Calculated properties

(001) Ruddlesden-Popper Mo2Sr3O7 surface, slab: large
functional: learned potential, on a structure that it relaxed and DFT didn't
adsorption energy of N by a learned potential, on a structure that it relaxed and DFT didn't: 1.94 eV

Bi3Te2Se2 in No. 12
functional: r2SCAN+rVV10
net moment: 0.00 μB/atom

Sr24Ge7O36(CO4) in I-4m2
functional: r2SCANh
net moment: 0.00 μB/atom

(121) ZnBeSi2As4 surface in No. 82
functional: r2SCAN+rVV10
surface energy: 1.12 J/m2

(101) defect chalcopyrite Al2ZnTe4 surface
functional: r2SCAN+rVV10
remark: may be polar
surface energy: 0.52 J/m2

CaCu5-type Ni5Y
functional: r²SCAN
density: 7.99 g/cm³
energy above competing phases: -33 meV/atom
cohesive energy: 4.84 eV/atom
states at Fermi level: 0.72 per eV per atom
experimental value: density = 7.76 g/cm³ (CaCu5 type, X-ray density from lattice constants)

Y4ZrN5 in I4/m, (001) surface
functional: r²SCAN
surface energy: 1.18 J/m2

MgCd4Te5 in I-4
functional: r2SCAN+rVV10
volume: 34.3 Å³/atom

Ag2BeGeSe4 in I-4, neutral Se vacancy, Se-rich
functional: r2SCAN+rVV10
defect formation energy: 1.87 eV

Mo4Lu2O15 in No. 2
functional: r2SCAN+U
volume: 14.4 Å³/atom

BiZnBaAs in No. 139, C in an interstitial position
functional: r2SCAN+rVV10
binding energy of one added C atom: -3.19 eV
volume that one added C atom takes up: 17.5 Å³
change of the cell's net moment with one C atom added: 1.03 μB

GaFeLi2O4 in No. 7
functional: HSE06
theoretical band gap: 4.77 eV

(20-21) InCu2Mg6 surface in No. 189
functional: r²SCAN
remark: perhaps lowered by a distortion
surface energy: 0.68 J/m2

CdC4N2H4Cl2 in C2/m, O on N's site
functional: the study of a defect in HSE06 (in r2SCAN+rVV10's lattice)
defect's deepest level by HSE06, from the nearer band edge: 1.51 eV
dopant donor level below the conduction-band bottom, by HSE06: 2.40 eV

Zn4CuRh3 in No. 139
functional: r²SCAN
energy of formation: -0.41 eV/atom

Zn8Cu15TlGe8S32 in No. 81
functional: r2SCANh
net moment: 0.00 μB/atom

MgZnTe2 in P-4m2
functional: r2SCAN+rVV10
energy of formation: -0.76 eV/atom

Pt12Mn3Ta in No. 123
functional: r²SCAN
energy of formation: -0.59 eV/atom

(010) GaTa surface in No. 63
functional: r²SCAN
adsorption energy of O by r2SCAN: -0.891 eV

(010) Sn2La surface in No. 65
functional: r²SCAN
adsorption energy of whole NH3 in r2SCAN: -0.74 eV

Mn3W2Si in No. 194
functional: r²SCAN
density: 12.23 g/cm³
energy above competing phases: 48 meV/atom
cohesive energy: 5.19 eV/atom
states at Fermi level: 0.45 per eV per atom

CdAg2SiSe2S2 in No. 7
functional: HSE06
theoretical band gap: 2.14 eV

LaCu3Se3 in P-31m
functional: HSE06
theoretical band gap: 1.84 eV

Ta3BiO9 in No. 62
functional: r²SCAN
density: 9.42 g/cm³
energy above competing phases: 17 meV/atom
cohesive energy: 6.75 eV/atom

BaAl2Te2Se2 in Cccm
functional: r²SCAN
net moment: 0.00 μB/atom

Er5Pt3 in P63/mcm
functional: r²SCAN
remark: 4f moments left out
net moment: 0.00 μB/atom

PdNb2Se6 in No. 12
functional: r2SCAN+rVV10
volume: 22.2 Å³/atom

CrCuTeO6 in No. 7
functional: r2SCAN+U
net moment: 0.11 μB/atom

MgBe4Te5 in I-4m2
functional: r2SCAN+rVV10
density: 4.76 g/cm³
energy above competing phases: 37 meV/atom
cohesive energy: 3.53 eV/atom

ZnBaP2O7 in No. 2
functional: r2SCAN+rVV10
volume: 12.8 Å³/atom
experimental value: volume = 13.01 Å³/atom (diffraction)

β-NiZn in Pm-3m, no spin
functional: r²SCAN
theoretical band gap: 0.00 eV

Al2Ag2SeS3 in No. 5
functional: r2SCANh
volume: 22.0 Å³/atom